First-principles data

With PBE+D3(BJ), we obtain for the (11-20) surface plane of Al1 As2 B3 P2 (space group R3m, no. 160) (3.4 Å film) a CBM depth below vacuum of 3.99 eV.

With DFT (PBE), we obtain for the (001) surface plane of O4 W1 Zn1 (space group P2/c, no. 13) (7.5 Å film) a CBM depth below vacuum of 4.77 eV.

Calculations on the (111) surface plane of vacancy-ordered double perovskite K2PtBr6 (5.8 Å film) with DFT (r2SCAN) yield a CBM depth below vacuum of 4.75 eV.

With DFT-LDA, we obtain for an isolated sheet of ordered In0.75Ga0.25Se0.75S0.25 (space group Pm, no. 6) (1 layer) a CBM depth below vacuum of 4.52 eV.

With PBEsol+U, we obtain for the (110) surface plane of sphalerite (ZnS) (9.5 Å film) a CBM depth below vacuum of 3.54 eV. In the lab, it shows an electron affinity of 3.8 eV ((110) face, photoemission ionisation energy minus band gap).

Calculations on the (110) surface plane of rock-salt BaSe (6.9 Å film) with HSE06@PBE yield a CBM depth below vacuum of 2.18 eV. Experiment gives BaSe (cubic, Fm-3m) an electron affinity of 0.95 eV (298 K).

With DFT (PBE), we obtain for the (10-10) surface of MgCd2Zn3O6 (space group P31m) (15.3 Å film) a CBM depth below vacuum of 4.77 eV.

Calculations on an isolated sheet of ordered In0.5Ga0.5Se (space group R3m, no. 160) (2 layers) with PBE+D3(BJ) (remark: doubtful) yield a CBM depth below vacuum of 4.73 eV.